Crystal  Symmetry  measured  Theory  Volume per atom [Å³ per atom]
D019 Ir₃Mo  -  volume = 14.29 Å³/atom (diffraction)  r2SCAN  14.4
gallium thorium oxide (GaThO)  Cmcm, No. 63  -  PBEsol  18.6
lutetium indium nitride (Lu₃InN₄)  P2/c, No. 13  -  r2SCAN  13.3
yttrium copper arsenide (YCuAs₂)  P4/nmm, No. 129  volume = 18.67 Å³/atom (293 K, diffraction)  r2SCAN+rVV10  18.5
ThCu2Si2  I4/mmm  -  r2SCAN  16.5
Zn2Pd2W3MoS16  Cmm2  -  r2SCAN+rVV10  25.7
NbV2O6  P42/mnm  -  r2SCAN  10.5
orpiment (As₂S₃)  P2₁/c, No. 14  volume = 23.14 Å³/atom (diffraction)  r2SCAN+rVV10  23.6